We ran PBE+D3(BJ) on S4Se4Sn3Zr (P3m1, trigonal) (ε_biax = +2.4% in the (0001) plane) and found that its lattice constant a is 3.813 Å, its lattice constant c is 23.32 Å, its density is 5.042 g/cm³, its mean distance to the nearest neighbour is 2.658 Å, its shortest distance from S to its first shell of neighbours is 2.620 Å and its longest distance from S to its first shell of neighbours is 2.629 Å.
We ran rev-vdW-DF2 on Ge2SSe (Pmn21, orthorhombic) and found that its lattice constant a is 3.785 Å, its lattice constant b is 21.62 Å, its lattice constant c is 4.366 Å, its density is 4.766 g/cm³, its mean distance to the nearest neighbour is 2.501 Å and its shortest distance from Ge to its first shell of neighbours is 2.442 Å.
Experiment gives GaSe (P63mc) a = 3.755, c = 31.99 Å (4-layer polytype, crystal structure determination). Experiment gives GaSe (phase not stated) a density of 5.03 g/cm³ (298 K). When δ-gallium selenide (P63mc, hexagonal) is calculated with PBE+D3(BJ), the lattice constant a is 3.771 Å, the lattice constant c is 31.83 Å, the density is 5.039 g/cm³, the mean distance to the nearest neighbour is 2.459 Å, the shortest distance from Se to its first shell of neighbours is 2.474 Å and the longest distance from Se to its first shell of neighbours is 2.475 Å.
Measurements on unstrained PtS2 (Cd(OH)2 type, P-3m1) find a = 3.543, c = 5.039 Å (293 K, X-ray powder diffraction). Measurements on unstrained PtS2 (P-3m1) find a density of 7.83 g/cm³. We ran PBE+D3(BJ) on platinum disulfide (P-3m1, trigonal) (ε_biax = +1% in the (0001) plane) and found that its lattice constant a is 3.615 Å, its lattice constant c is 4.597 Å, its density is 8.275 g/cm³, its mean distance to the nearest neighbour is 2.400 Å, its shortest distance from Pt to its first shell of neighbours is 2.400 Å and its longest distance from Pt to its first shell of neighbours is 2.400 Å.
When CoFe3O8Zr2 (C2/c, monoclinic) is calculated with PBE+U, the lattice constant a is 10.82 Å, the lattice constant b is 6.244 Å, the lattice constant c is 11.09 Å and the β of the conventional cell is 111.3 °.
When MoNbO4 (C2/m, monoclinic) (ε_biax = +2.4% in the (010) plane) is calculated with r2SCAN, the lattice constant a is 9.544 Å, the lattice constant b is 3.984 Å, the lattice constant c is 8.202 Å, the density is 5.870 g/cm³, the mean distance to the nearest neighbour is 1.987 Å and the shortest distance from Nb to its first shell of neighbours is 1.985 Å.
When Ge2SiSn (Cm, monoclinic) (R3m site ordering, fraction of unlike pairs = 25%) is calculated with PBE, the lattice constant a is 13.87 Å, the lattice constant b is 4.193 Å, the lattice constant c is 7.260 Å, the density is 4.665 g/cm³ and the mean distance to the nearest neighbour is 2.498 Å.
We ran r2SCAN on Cu2Ru4Ta3Ti3 (P-3m1, trigonal) (ε_biax = +1.2% in the (0001) plane) and found that its lattice constant a is 4.429 Å, its lattice constant c is 10.68 Å, its density is 11.14 g/cm³, its mean distance to the nearest neighbour is 2.649 Å, its shortest distance from Ti to its first shell of neighbours is 2.623 Å and its longest distance from Ti to its first shell of neighbours is 3.140 Å.
Experimentally, unstrained Si (Si(IV), hexagonal hP4, P63/mmc) has a = 3.8, c = 6.28 Å (293 K, metastable phase). Experimentally, unstrained Si (diamond type, Fd-3m) has a density of 2.33 g/cm³. When hexagonal diamond silicon (P63/mmc, hexagonal) ([1-100] axis strained uniaxially by +2.4%) is calculated with PBEsol, the lattice constant a is 3.890 Å, the lattice constant c is 6.305 Å, the density is 2.292 g/cm³, the mean distance to the nearest neighbour is 2.357 Å, the shortest distance from Si to its first shell of neighbours is 2.357 Å and the longest distance from Si to its first shell of neighbours is 2.377 Å.
When Nb2O11SrV2 (R-3m, rhombohedral) is calculated with PBE+U, the lattice constant a is 5.646 Å and the lattice constant c is 27.35 Å.
We ran PBE on Cd2SSe (P3m1, trigonal) and found that its lattice constant a is 4.291 Å, its lattice constant c is 7.007 Å, its density is 4.992 g/cm³, its mean distance to the nearest neighbour is 2.600 Å, its shortest distance from Se to its first shell of neighbours is 2.658 Å and its longest distance from Se to its first shell of neighbours is 2.689 Å.
We ran PBE on CoOPtSe (R3m, rhombohedral) ([11-20] axis strained uniaxially by +3%) and found that its lattice constant a is 3.132 Å, its lattice constant c is 19.91 Å, its density is 10.07 g/cm³, its mean distance to the nearest neighbour is 2.072 Å, its shortest distance from Co to its first shell of neighbours is 2.050 Å and its longest distance from Co to its first shell of neighbours is 2.254 Å.
We ran PBEsol on a sheet of Mo2VS4Se2 and found that its lattice constant a is 3.188 Å, its lattice constant b is 16.59 Å, its mean distance to the nearest neighbour is 2.386 Å and its height between the outermost atoms is 3.258 Å.
We ran PBEsol on CoFe4Ni3 (I4/mmm, tetragonal) ([001] axis strained uniaxially by +1.5%) and found that its lattice constant a is 4.930 Å, its lattice constant c is 7.082 Å, its density is 8.845 g/cm³, its mean distance to the nearest neighbour is 2.465 Å, its shortest distance from Ni to its first shell of neighbours is 2.465 Å and its longest distance from Ni to its first shell of neighbours is 2.484 Å.
We ran PBE+D3(BJ) on Re2S7SeSn2 (P3m1, trigonal) (ε_biax = +1% in the (0001) plane) and found that its lattice constant a is 3.471 Å, its lattice constant c is 23.38 Å, its density is 6.215 g/cm³, its mean distance to the nearest neighbour is 2.516 Å, its shortest distance from Se to its first shell of neighbours is 2.539 Å and its longest distance from Se to its first shell of neighbours is 2.539 Å.
As measured, GeO2 (P3221) has a = 4.987, c = 5.652 Å (α-quartz type, 299 K) and a density of 4.228 g/cm³ (hexagonal, α-quartz type). We ran PBE on alpha-quartz germanium dioxide and found that its lattice constant a is 5.088 Å, its lattice constant c is 5.766 Å, its density is 4.032 g/cm³, its mean distance to the nearest neighbour is 1.766 Å, its shortest distance from O to its first shell of neighbours is 1.766 Å and its longest distance from O to its first shell of neighbours is 1.771 Å.
When CHf4N3 (I4/mmm, tetragonal) (at 4 gigapascals) is calculated with r2SCAN, the lattice constant a is 4.517 Å, the lattice constant c is 9.067 Å, the density is 13.79 g/cm³, the mean distance to the nearest neighbour is 2.244 Å, the shortest distance from Hf to its first shell of neighbours is 2.219 Å and the longest distance from Hf to its first shell of neighbours is 2.314 Å.
In the lab, TiN (B1, Fm-3m) at ambient pressure shows a density of 5.39 g/cm³ (298 K, composition about TiN0.97). In the lab, TiN (NaCl type, Fm-3m) at ambient pressure shows a = 4.235 Å. We ran PBEsol on rock salt titanium nitride (Fm-3m, cubic) (at 6 gigapascals) and found that its lattice constant a is 4.184 Å, its density is 5.612 g/cm³, its mean distance to the nearest neighbour is 2.092 Å, its shortest distance from N to its first shell of neighbours is 2.092 Å, its longest distance from N to its first shell of neighbours is 2.092 Å and its change in volume is -1.895 %.
We ran PBE on AlAsGaSb (Pmm2, orthorhombic) and found that its lattice constant a is 4.230 Å, its lattice constant b is 4.238 Å, its lattice constant c is 5.986 Å, its density is 4.541 g/cm³ and its mean distance to the nearest neighbour is 2.559 Å.
We ran PBE on GePdPtSiTi2 (Pmm2, orthorhombic) and found that its lattice constant a is 4.187 Å, its lattice constant b is 4.196 Å, its lattice constant c is 5.934 Å, its density is 7.932 g/cm³ and its mean distance to the nearest neighbour is 2.555 Å.
Experimentally, unstrained Cu2GaSr (R-3m) has a = 4.271, c = 15.925 Å (diffraction). When Cu2GaSr (R-3m, rhombohedral) ([0001] axis strained uniaxially by -1%) is calculated with r2SCAN, the lattice constant a is 4.250 Å, the lattice constant c is 15.79 Å, the density is 5.737 g/cm³, the mean distance to the nearest neighbour is 2.604 Å, the shortest distance from Cu to its first shell of neighbours is 2.478 Å and the longest distance from Cu to its first shell of neighbours is 2.551 Å.
When Ba2SmCu3O7 (Pmmm) is measured, a = 3.85, b = 3.906, c = 11.734 Å (diffraction, on the paper's own axes). When Ba2SmCu3O7 (Pmmm) (-1.2% biaxial strain in the (001) plane) is calculated with PBEsol, the lattice constant a is 3.758 Å, the lattice constant b is 3.829 Å, the lattice constant c is 11.65 Å, the density is 7.209 g/cm³, the mean distance to the nearest neighbour is 2.057 Å and the shortest distance from Ba to its first shell of neighbours is 2.692 Å.
Experiment gives HfN (Fm-3m) a = 4.5 Å (NaCl type) and a density of 13.8 g/cm³. When rock salt hafnium nitride (Fm-3m, cubic) is calculated with PBE, the lattice constant a is 4.548 Å, the density is 13.59 g/cm³, the mean distance to the nearest neighbour is 2.274 Å, the shortest distance from N to its first shell of neighbours is 2.274 Å and the longest distance from N to its first shell of neighbours is 2.274 Å.
As measured, Na2SO4 (oF56, Fddd) has a = 5.86 Å (on the paper's own axes). As measured, unstrained Na2SO4 (Fddd) has a density of 2.68 g/cm³ (anhydrous). We ran PBEsol on thenardite (sodium sulfate) (ε_biax = +4.5% in the (001) plane) and found that its lattice constant a is 6.144 Å, its lattice constant b is 10.24 Å, its lattice constant c is 12.11 Å, its density is 2.477 g/cm³, its mean distance to the nearest neighbour is 1.729 Å and its shortest distance from O to its first shell of neighbours is 1.497 Å.
We ran r2SCAN on PbCdS2 (P3m1) (at 2 GPa) and found that its lattice constant a is 4.125 Å, its lattice constant c is 7.781 Å, its density is 5.557 g/cm³, its mean distance to the nearest neighbour is 2.585 Å, its shortest distance from S to its first shell of neighbours is 2.509 Å and its longest distance from S to its first shell of neighbours is 2.745 Å.
We ran PBEsol on AlP2Sc (P3m1, trigonal) and found that its lattice constant a is 4.001 Å, its lattice constant c is 6.616 Å, its density is 2.423 g/cm³ and its mean distance to the nearest neighbour is 2.412 Å.
We ran r2SCAN on MoO6W (Imma, orthorhombic) ([010] axis strained uniaxially by +0.5%) and found that its lattice constant a is 7.490 Å, its lattice constant b is 7.525 Å, its lattice constant c is 8.016 Å, its density is 5.525 g/cm³, its mean distance to the nearest neighbour is 1.814 Å and its shortest distance from Mo to its first shell of neighbours is 1.720 Å.
When Ba2O6TiZr (P4/mmm, tetragonal) (ε_biax = -1.2% in the (001) plane) is calculated with PBEsol, the lattice constant a is 5.695 Å, the lattice constant c is 4.143 Å, the density is 6.300 g/cm³, the mean distance to the nearest neighbour is 2.165 Å, the shortest distance from Zr to its first shell of neighbours is 2.071 Å and the longest distance from Zr to its first shell of neighbours is 2.079 Å.
We ran PBEsol on Co2PtNiSi4 (Pm) (at 4.5 GPa) and found that its lattice constant a is 5.156 Å, its lattice constant b is 3.287 Å, its lattice constant c is 5.760 Å, its density is 8.233 g/cm³, its mean distance to the nearest neighbour is 2.275 Å and its shortest distance from Si to its first shell of neighbours is 2.213 Å.
When Ga2InN3 (P63mc, hexagonal) is calculated with PBE, the lattice constant a is 3.336 Å, the lattice constant c is 16.40 Å, the density is 6.226 g/cm³ and the mean distance to the nearest neighbour is 1.993 Å.
Experimentally, unstrained SiO2 (γ-tridymite (orthorhombic)) has a density of 2.26 g/cm³ (293 K). We ran PBE on silica (C2/c, monoclinic) ([001] axis strained uniaxially by +1.5%) and found that its lattice constant a is 8.908 Å, its lattice constant b is 5.048 Å, its lattice constant c is 9.092 Å, its density is 2.097 g/cm³, its mean distance to the nearest neighbour is 1.621 Å and its shortest distance from O to its first shell of neighbours is 1.617 Å.
When CGeSiSn (P3m1, trigonal) is calculated with PBEsol, the lattice constant a is 3.687 Å, the lattice constant c is 18.69 Å, the density is 5.241 g/cm³ and the mean distance to the nearest neighbour is 2.159 Å.